Simulation summary

copper germanium sulfide (Fdd2, no. 43), (010) facet, 16.7 Å slab by DFT (PBEsol) -> calculated E_g 0.35 eV [expt.: bulk Cu2GeS3 (Cc): band gap = 1.59 eV (exciton photoluminescence)]
Al3Ni3PtCo (Amm2, no. 38) by hybrid DFT (HSE06) -> calculated E_g 0.00 eV
LaPtGa3 (I4mm) by HISS -> calculated E_g 0.00 eV
InAl4PAs4 (Cm), (010) surface, 4.0 Å film by DFT (r2SCAN) -> calculated E_g 2.30 eV